- NiRuP (F-43m, No. 216): DFT-r2SCAN mean atomic volume 12.7 A^3/atom
- LaTeI (P2_1/c, No. 14), gap: HSE06, wavelength: 589, thickness: 500: an independent-particle absorption spectrum (r2SCAN+D4, shifted to HSE06's gap) theoretical absorption onset relative to the band gap 0.08 eV, polarization anisotropy of the absorption onset 0.47 eV, absorption coefficient at 589 nm 0.00 per μm, theoretical maximum solar cell efficiency for a film 500 nm thick 15.1 %, index of refraction at 589 nm 2.85, birefringence at 589 nm 0.378
- alpha-MoTe2: r2SCAN+rVV10 mass density 7.54 g/cm^3, signed distance to the hull of all other phases (positive above) -78 meV atom⁻¹, cohesive energy 3.94 eV atom⁻¹ [experiment: density 7.7 g/cm³ (hexagonal, 298 K), cohesive energy 4.05 eV per atom (heats of formation)]
- LiScTiO4 (Cm): DFT-HSE06 theoretical band gap Eg 3.94 eV
- LaAu2GaGe (I4mm, No. 107): DFT-r2SCAN formation enthalpy -0.71 eV atom⁻¹
- LiAgFe4O8 (R3m, No. 160): DFT-r2SCAN maximum on-site magnetic moment 3.86 μB, saturation magnetization 0.92 T, absolute spin polarisation at the Fermi level 29 %, energy gain of the FM state over the most stable alternative spin configuration -173 meV per magnetic atom
- BaSrCuHgO4 (P4mm), transition: Néel: PBE+U linear response, Monte Carlo AFM transition temperature T_N from linear-response Jij 192 K
- FeOCl-type ZrNCl: rev-vdW-DF2 mean atomic volume 19.8 A^3/atom [experiment: ZrNCl (R-3m): volume 17.29 Å³/atom (diffraction)]